DFT results

With rMGGAC, we obtain for Na₂MgI₄ (Cmmm) an average electron effective mass of 0.58 mₑ.
With optB86b-vdW, we obtain for alpha-PbO (P4/nmm) a theoretical electronic band gap of 1.2 eV. When it is measured, the band gap is 1.9 eV (tetragonal, indirect).
With r2SCAN, we obtain for Ni₂Pd₄Cu₃Sn₃ (P3m1) a density ρ of 10.21 g/cm3, a mean nearest-neighbor separation of 2.584 Å, a unit cell dimension a of 4.369 Å, a c-axis length of 10.73 Å and an average first-shell bond length around the Pd site of 2.839 Å.
With PBEsol, we obtain for Ta₂O₅ (Pmmn) (uniaxial strain ε = -1% along [100]) a V/N of 14 A^3/atom. As measured, unstrained Ta2O5 (Pmmm) has a volume of 12.73 Å³/atom (diffraction).
With PBEsol, we obtain for Au3In4 (C2/m) a density of electronic states g(E) within roughly 0.2 eV on either side of the Fermi level of 0.360 states/eV per atom.
With PBEsol, we obtain for CoCu₆ (C2/m) a frequency of the lowest Γ-point optical mode (negative values denote imaginary frequencies) of 113.4 cm⁻¹.
With r2SCAN, we obtain for Mo₂Si (P-31m) a V/N of 18 A^3/atom.
Calculations on Ti₂ZrMoC₄ (C2/m) with PET-OMat-S (machine-learned potential) yield an enthalpy of formation of -0.7 eV per atom.
With r2SCAN, we obtain for MgAu₂Ga (P6₃/mmc) an enthalpy of formation of -0.4 eV per atom.
With PBEsol, we obtain for Mn3S2Te (P63mc) an enthalpy of formation of -0.2 eV per atom.
With LDA, we obtain for CuAgSiSSe₂ (P2₁) (remark: doubtful: it includes the strain energy of another functional's geometry) an enthalpy of formation of -0.3 eV per atom.
With PBEsol, we obtain for BaMoW2Se3 (P21/m) an enthalpy of formation of -0.7 eV per atom.